Calculated properties

[WC] orthorhombic BaSi₂ (Pnma), neutral Siᵢ defect, simulation box of 24 atoms: calculated gap between filled and empty levels = 0.000 eV
[PW91] GeO₂ (C2): calculated widest gap near the Fermi level = 3.446 eV, calculated gap between filled and empty levels = 3.446 eV; vs measured: GeO2 (amorphous): optical gap = 5.63 eV
[r²SCAN] cubic TiH₂, (110)-oriented surface, thickness t = 9.3 Å: work function = 3.08 eV
[rev-vdW-DF2] WMoSe3Te (P3m1), Bi substituting for Mo, 1 in 4: calculated widest gap near the Fermi level = 0.364 eV, calculated gap between filled and empty levels = 0.000 eV
[GGA-PBEsol] CuK₅Sb₂ (R3̄m), Ge_Sb defect, biaxially strained by +1.2% in the ordered crystal's own (0001) plane, 1 out of 8: substitution energy = 1.84 eV
[GGA-PBEsol] M'-LuTaO4 (P2/c): formation energy = -3.40 eV/atom
[PBE+D3(BJ)] ordered InTe₀.₂₅Se₀.₆₂₅S₀.₁₂₅ (Pm), 2D form, 1L nanosheet: formation energy = -0.36 eV/atom
[GGA-PBE] SnF2 (P41212), Ge substituting for Sn, 1 in 8: substitution energy = 0.52 eV
[r²SCAN] ordered In₀.₂₅Ga₀.₇₅As₀.₅Sb₀.₅ (P3m1), Al_Ga defect (site 3 of 3), +1.6% biaxial strain in the (0001) plane, 1/12 doping: substitution energy = -0.28 eV
[r2SCAN+D3(BJ)] TiBr4 (C2/c): volume = 29.3 Å³/atom; vs measured: TiBr4 (Pa-3): volume = 35.67 Å³/atom (diffraction)
[DFT-LDA] WC-type MoP, (112̄0)-oriented surface, thickness t = 6.5 Å: work function = 4.64 eV
[DFT-LDA] ordered In₀.₅Ga₀.₅P₀.₂₅As₀.₇₅ (R3m), (112̄0)-oriented surface, thickness t = 6.1 Å: mean distance to the nearest neighbour = 2.442 Å, distance between the film's outermost nuclei = 4.784 Å, shortest distance between two atoms = 2.332 Å
[r2SCAN+D3(BJ)] ordered Al₁.₅Ga₀.₅CO (Pm) (remark: doubtful: it includes the strain energy of another functional's geometry): energy of mixing from Ga2CO and Al2CO in the R3m structure = -23.23 meV/atom
[PBE+D3(BJ)] Se (P3₁21), Br_Se defect, 11.1% Br doping: lattice constant c = 5.166 Å, mean distance from the doped site to its 2 nearest neighbours = 2.903 Å, change in volume per atom = 3.788 %
[GGA-PBE] inverse spinel Ga₂MgO₄ (Imma), neutral V_Ga defect (4-fold site), simulation box of 28 atoms: net spin moment of the cell = 3 μB, largest spin moment on one atom = 0.543 μB
[GGA-PBE] orthorhombic CuSrO₂: formation energy = -1.73 eV/atom